Task: estimate the OFR2 result for Pb substituting for As (site 1 of 2) in LaSrAs$_{2}$O$_{8}$ in I$\bar{4}$ (1 out of 4) (remark: doubtful: it includes the strain energy of another functional's geometry).
Answer: substitution energy E$_{sub}$ 4.26 eV

Q: What does hybrid DFT (HSE06) give for a (010)-oriented surface of Al$_{4}$GaP$_{2}$Sb$_{3}$ in Cm (film thickness 6.2 Å)?
A: The calculated VBM–CBM gap is 0.71 eV.

Q: What does DFT (r2SCAN) give for a (110)-oriented surface of AlCoRuHf in F$\bar{4}$3m (film thickness 8.6 Å)?
A: The work function φ is 4.33 eV.

Task: estimate the hybrid DFT (HSE06) result for As substituting for Se (next to 2 Cd and 2 Zn) in ZnCd$_{2}$Se$_{3}$ in Imm2 (1 out of 15) (remark: doubtful: it includes the strain energy of another functional's geometry).
Answer: substitution energy E$_{sub}$ 2.57 eV

Task: estimate the DFT (r2SCAN) result for a (100)-oriented surface of IrHfCa in P4/nmm (film thickness 4.5 Å).
Answer: γ$_{surf}$ 1.07 J/m^2

Task: estimate the HSE12s result for a slab cut parallel to the (110) plane of MnMoAs (slab thickness of about 8 Å, indexed in the ordered cell, Mn atoms nearest the surface replaced with Ti).
Answer: calculated VBM–CBM gap 0.00 eV

Task: estimate the DFT (r2SCAN) result for a (101)-oriented surface of MnK$_{2}$Cl$_{4}$Br$_{2}$ in I4/mmm (film thickness 5.7 Å).
Answer: largest atomic spin magnetic moment 3.075 μB

Q: What does SG4 give for Mo3Ge2Si4 in I4/mmm?
A: The K$_{0}$ is 210 GPa.

Task: estimate the HISS result for Sn$_{10}$Ca$_{5}$Sr in Amm2.
Answer: density of electronic states g(E) within roughly 0.4 eV on either side of the Fermi level 0.315 states/eV per atom and energy of mixing ΔE$_{mix}$ (reference states: Sr$_{3}$Sn$_{5}$ and Ca$_{3}$Sn$_{5}$, both in space group Cmcm) 9.738 meV atom⁻¹

Task: estimate the r2SCAN+SOC result for a (11$\bar{2}$0)-oriented surface of CaSrBa$_{2}$ in R3m (film thickness 8.3 Å).
Answer: work function φ 2.40 eV

Task: estimate the N12 result for a (010)-oriented surface of AlCuSTe in Cc (film thickness 4.0 Å).
Answer: calculated VBM–CBM gap 2.36 eV

Task: estimate the r2SCAN+D3(BJ) result for NbTa$_{3}$S$_{8}$ in R3m.
Answer: density 6.347 g cm⁻³, mean nearest-neighbour distance 2.462 angstrom, length of lattice vector a 6.654 angstrom, unit cell dimension c 18.26 angstrom, mean interatomic distance between tantalum and its 6 nearest neighbouring atoms 2.468 angstrom and mean interatomic distance between niobium and its 6 nearest neighbouring atoms 2.470 angstrom

Q: What does hybrid DFT (HSE06) give for Ga substituting for Al in Al$_{2}$Ir$_{3}$Ta in P4/mmm (1 out of 8)?
A: The density of electronic states g(E) within roughly 0.4 eV on either side of the Fermi level is 0.254 states/eV per atom.

Q: What does r2SCAN+D3(BJ) give for Ti$_{2}$Te$_{3}$Se$_{3}$ in Pm?
A: The mean interatomic distance between selenium and its 4 nearest neighbouring atoms is 2.740 angstrom and the mean interatomic distance between tellurium and its 4 nearest neighbouring atoms is 2.833 angstrom.

Task: estimate the DFT-PBEsol result for a (010)-oriented surface of Na$_{2}$KP in Pmmn (film thickness 6.4 Å).
Answer: calculated VBM–CBM gap 0.42 eV

Q: What does DFT (LDA) give for Sc3In3Ga2N8 in Cm?
A: The calculated widest DOS gap near the Fermi level E$_{F}$ is 1.134 eV and the calculated HOMO-LUMO gap is 1.134 eV.

Task: estimate the DFT-PBEsol result for a neutral vacant Ti site (site 5 of 5) in Ti$_{5}$WC$_{4}$Si$_{2}$ in P3m1 (pure-element reservoirs, 48-atom supercell).
Answer: formation enthalpy 6.78 eV

Task: estimate the SevenNet-0 (machine-learned potential) result for strontium peroxide in Pnma.
Answer: cell volume per atom 18.1 A^3/atom
As measured, SrO2 (I4/mmm) has a volume of 13.76 Å³/atom (diffraction).

Q: What does hybrid DFT (HSE06) give for Mo$_{4}$W$_{5}$Nb in P4/mmm (remark: doubtful: it includes the strain energy of another functional's geometry)?
A: The E$_{form}$ is -0.03 eV atom⁻¹.

Q: What does hybrid DFT (HSE06) give for P substituting for O (site 2 of 4) in TiO2(B) in C2/m (1 in 24)?
A: The calculated widest DOS gap near the Fermi level E$_{F}$ is 1.681 eV, the calculated HOMO-LUMO gap is 1.681 eV, the total spin moment per cell is 1 μB and the largest atomic spin magnetic moment is 0.376 μB.
Experiment gives TiO2 (TiO2 (B), C2/m) a band gap of 3.0 eV (n-type).

Task: estimate the DFT (r2SCAN) result for a neutral vacant vanadium site in VTl$_{2}$F$_{6}$ in Fm$\bar{3}$m (pure-element reservoirs, 36-atom supercell) (remark: doubtful: the reference from which the result counts may be unsound).
Answer: formation enthalpy 9.98 eV

Task: estimate the DFT (r2SCAN) result for NiAuSn4 in P21/c.
Answer: E$_{form}$ -0.04 eV atom⁻¹

Task: estimate the hybrid DFT (HSE06) result for Pb$_{2}$Co$_{25}$ in Immm (closely spaced dopants) (remark: doubtful: it includes the strain energy of another functional's geometry).
Answer: energy of the pair relative to the two isolated defects -0.363 eV

Task: estimate the hybrid DFT (HSE06) result for a (100)-oriented surface of Ga$_{2}$IrLa$_{5}$ in Pbam (film thickness 11.9 Å).
Answer: calculated VBM–CBM gap 0.00 eV